Simulation summary

With LDA, we obtain for Al2 Co2 Ge1 (P-3m1) a cell volume per atom of 13 A^3/atom.
Calculations on Li1 Pb1 Rh1 Zr1 (F-43m) with r2SCAN yield a cell volume per atom of 17 A^3/atom.
Calculations on C2 Zr3 (R-3c) with r2SCAN yield a cell volume per atom of 15 A^3/atom.
With r2SCAN, we obtain for Fe2 Ga2 La1 (I4/mmm) a cell volume per atom of 19 A^3/atom.
With PET-OMat-S (machine-learned potential), we obtain for Au1 In2 Sc3 (P4/mmm) a cell volume per atom of 22 A^3/atom.
With HSE06, we obtain for Ag1 Cd1 La1 Sb2 (P3m1) (at 3 GPa) a cell volume per atom of 27 A^3/atom.
Calculations on Al3NPAs (Cm) with PET-OMAD-S (machine-learned potential) yield a cell volume per atom of 17 A^3/atom.
Calculations on Ba1 Se3 Si1 (C2/m) with LAK yield a cell volume per atom of 30 A^3/atom.
With LDA, we obtain for In2 Pt1 (Fm-3m) a cell volume per atom of 21 A^3/atom. Experiment gives it a volume of 21.48 Å³/atom (diffraction).
Calculations on Si4GeC3 (P-43m) (-0.8% biaxial strain in the (001) plane) with r2SCAN yield a cell volume per atom of 13 A^3/atom.
Calculations on Al2 Si1 Ti3 Zr3 (P-62m) with PET-OMAD-S (machine-learned potential) yield a cell volume per atom of 18 A^3/atom.
With optPBE-vdW, we obtain for Hg1 S1 Se1 Zn1 (R3m) (-0.5% biaxial strain in the (0001) plane) a cell volume per atom of 25 A^3/atom.
Calculations on Bi1 Ca1 Cl1 O2 (P21/m) with SevenNet-0 (machine-learned potential) yield a cell volume per atom of 20 A^3/atom.
With MACE-MPA-0+D3(BJ) (machine-learned potential), we obtain for rutile (titanium dioxide) a cell volume per atom of 10 A^3/atom. Experimentally, it has a volume of 10.38 Å³/atom (diffraction).
With vdW-DF3-opt2, we obtain for Cs1 Na2 Nb1 O4 (I-42m) a cell volume per atom of 18 A^3/atom.
With LDA, we obtain for Cd1 Mg1 N4 Pb2 (I-4) a cell volume per atom of 15 A^3/atom.
Calculations on Al2 In1 N4 Sc1 (C2/m) (+2% biaxial strain in the (001) plane) with MACE-MPA-0 (machine-learned potential) yield a cell volume per atom of 11 A^3/atom.
Calculations on Sc2 Zn1 Zr1 (P4mm) with MACE-MPA-0 (machine-learned potential) yield a cell volume per atom of 22 A^3/atom.
With HSE06, we obtain for Sn7Si (R3m) (+0.75% biaxial strain in the (11-20) plane) a cell volume per atom of 33 A^3/atom.
Calculations on As2 Ba1 N1 (C2/m) with HISS yield a cell volume per atom of 23 A^3/atom.
Calculations on TaVW2 (Imm2) with MS2 yield a cell volume per atom of 15 A^3/atom.
With SevenNet-0 (machine-learned potential), we obtain for Sr2BaIn (P4mm) a cell volume per atom of 46 A^3/atom.
With Stillinger-Weber (force field), we obtain for Cd3 Hg1 Se4 (Cm) a cell volume per atom of 28 A^3/atom.
With PBEsol, we obtain for cubic perovskite strontium ferrate(IV) (Pm-3m) a cell volume per atom of 11 A^3/atom.